Within HSE06 hybrid DFT, GaCuSi₂O₆ (R32) is found to have a computed band gap of 1.9 eV. Measurements on WSSe (R3m) find an optical gap of 1.77 eV (film, 1 layer, 295 K, micro-photoluminescence peak). Within r2SCAN+D3(BJ), WSSe (R3m) (at 6 GPa) is found to have a computed band gap of 0.8 eV. Within DFT (PBEsol), Ba2CuZnGe2 (P-6m2) is found to have a computed band gap of 0.0 eV. Within DFT (PBEsol), SnPd₂Ca (R-3m) (+4.5% uniaxial strain along [1-100]) is found to have a computed band gap of 0.0 eV. MoTi₂TaP₄ (Pmm2) was studied in HSE06 hybrid DFT, where its computed band gap equals 0.0 eV. Within DFT (PBEsol), PtCuPd₄Fe₂ (Cmmm) is found to have a computed band gap of 0.0 eV. Li2MgSnTe4 (P2/m) was studied in HSE06 hybrid DFT, where its computed band gap equals 0.0 eV. ordered ScTa₀.₅Nb₀.₅O₄ (C2) was studied in sX-LDA, where its computed band gap equals 4.8 eV. ordered Ba₀.₇₅Ca₀.₂₅ (Fm-3m) (on the lattice of Ba3Sr) was studied in DFT (PBEsol), where its computed band gap equals 0.0 eV. In experiments on unstrained Sn (I41/amd), the band gap is 0 eV (a metal, no gap). Within DFT (PBEsol), β-tin (I4₁/amd) (+2% biaxial strain in the (110) plane) is found to have a computed band gap of 0.0 eV. As measured, Te (P3121) at ambient pressure has a band gap of 0.34 eV (crystalline Te). Within HSE06 hybrid DFT, tellurium (R-3) (at 1.5 GPa) is found to have a computed band gap of 1.0 eV. AlZnCuIr (I-4m2) (on the lattice of IrCuZnGa) was studied in DFT (PBEsol), where its computed band gap equals 0.0 eV. AuPd₂V (P4/mmm) (on the lattice of VPd2Cu) was studied in DFT-LDA, where its computed band gap equals 0.0 eV. Within HSE06 hybrid DFT, BeLi₂SiTe₄ (I-4) is found to have a computed band gap of 2.2 eV. K5LiO2Po (P4/mmm) was studied in HSE06 hybrid DFT, where its computed band gap equals 1.9 eV. Within HSE06 hybrid DFT, NiCuYB₂C (I-4m2) is found to have a computed band gap of 0.0 eV. Within DD-RSH-CAM, Ga3PO7 (R3m) is found to have a computed band gap of 7.6 eV. ordered ZnSe₀.₈Te₀.₂ (I-4m2) (-1% biaxial strain in the (100) plane) was studied in HSE06 hybrid DFT, where its computed band gap equals 2.0 eV. GaInMgO₄ (R3m) (-1% biaxial strain in the (0001) plane) was studied in HSE06 hybrid DFT, where its computed band gap equals 3.8 eV. ordered Sn₀.₅Ge₀.₂₅Si₀.₂₅ (R3m) (-1.5% biaxial strain in the (0001) plane) was studied in r2SCANh, where its computed band gap equals 0.7 eV. Within DD-r2SCANH, thortveitite (scandium disilicate) (+2.4% biaxial strain in the (001) plane, other dimensions held) is found to have a computed band gap of 7.8 eV. Within DFT-LDA, CdHf (P4/nmm) (on the lattice of HfAg) is found to have a computed band gap of 0.0 eV. ZnPt₂ScBa (I-4m2) was studied in HSE06 hybrid DFT, where its computed band gap equals 0.0 eV. Within DD-r2SCANH, Sn₃HfO₈ (P-4m2) (-1.5% uniaxial strain along [001], other dimensions held) is found to have a computed band gap of 5.4 eV.